DFT results

When a 2D sheet of lead monoxide (biaxially strained in plane by +1.5%) is calculated with PW91, the ionization potential is 4.9 eV.
We ran PBE+D3(BJ) on In₂S₂Se in P3̄m1 and found that its formation energy is -0.4 eV/atom.
We ran WC on Zr₅C₂O₃ in R3̄m and found that its density of states within about 0.2 eV of the Fermi level is 0.408 states/eV per atom.
When niobium subcarbide in P3̄m1 (pressure: 12 GPa) is calculated with PBE, the lattice constant a is 3.087 Å, the lattice constant c is 4.907 Å, the density is 8.110 g/cm³, the mean distance to the nearest neighbour is 2.172 Å, the shortest distance from Nb to its first shell of neighbours is 2.172 Å and the longest distance from Nb to its first shell of neighbours is 2.172 Å. Measurements on Nb2C (Mo2C type, P-3m1) at ambient pressure find a density of 7.86 g/cm³ (pycnometer). Measurements on Nb2C (Mo2C type, pseudohexagonal, P-3m1) at ambient pressure find a = 3.128, c = 4.974 Å.
We ran r2SCAN on Zr₃Hf₃C₄ in P3m1 and found that its density of states within about 0.2 eV of the Fermi level is 0.215 states/eV per atom.
When hafnium zirconate in Pmmn is calculated with PBEsol, the lowest optical phonon at the zone centre (negative if imaginary) is 41.49 cm⁻¹, the mean electronic relative permittivity is 5.364 and the long-wavelength refractive index (mean over directions) is 2.316.
When 1T-tin(IV) sulfide is calculated with PBE+D3(BJ), the elastic constant C33 is 30.28 GPa, the elastic constant C44 is 11.40 GPa and the Poisson's ratio (Hill average) is 0.233. Experiment gives SnS2 (P-3m1) a C33 of 39 GPa (2H (also labelled 1T), trigonal berndtite, single crystal, 295 K, rho*v_L^2 from time-domain Brillouin scattering velocity).
When Pd₂BaSb₂ in P4/mmm is calculated with PBEsol, the lowest optical phonon at the zone centre (negative if imaginary) is 50.07 cm⁻¹.